First-principles data

corundum-type Ta2Mg4O9, temperature: 300, bands: hse06, carriers: holes, doping: 19 by phonons at Γ and the response to a field (r2SCAN) → static dielectric constant used in AMSET 11.8, effective POP energy 79 meV
WHfBa2O7 (space group No. 40) by r2SCAN+rVV10 → E_form -3.25 eV/atom
PbPd6Se2 (space group No. 107) by anisotropic Eliashberg theory in PBEsol → T_c (aniso. Eliashberg) 0.4 K
RhCoLi2S4 (space group No. 10) by DFT (r2SCAN) → cell volume per atom 15.0 A^3/atom
AuMg2Ca (space group No. 63) by DFT (r2SCAN) → cell volume per atom 23.9 A^3/atom
BaPt (space group P63/mmc) by DFT (r2SCAN) → E_form -0.76 eV/atom
Sc3P (space group No. 62) by DFT (PBE) → calculated density 3.34 g/cm³, energy relative to competing phases -6 meV per atom, cohesive energy 4.78 eV/atom, DOS(E_F) 0.83 per eV per atom
boehmite (AlO2H) (space group No. 36) by r2SCAN+D4 → E_form -2.53 eV/atom; vs measured: formation enthalpy = -996.1 kJ/mol (calorimetry)
YAlC (space group Cmcm) by r2SCAN+rVV10 → magnetization M 0.00 Bohr magnetons per atom
CaCN2 (space group No. 140) by DFT (r2SCAN) → E_form -0.93 eV/atom; vs measured: CaCN2 (R-3m): formation enthalpy = -83.8 kcal/mol (298 K)
RbB2F7 (space group No. 1) by r2SCAN+rVV10 → magnetization M 0.00 Bohr magnetons per atom
LiSrPb (space group P-6m2) by DFT (r2SCAN) → cell volume per atom 29.4 A^3/atom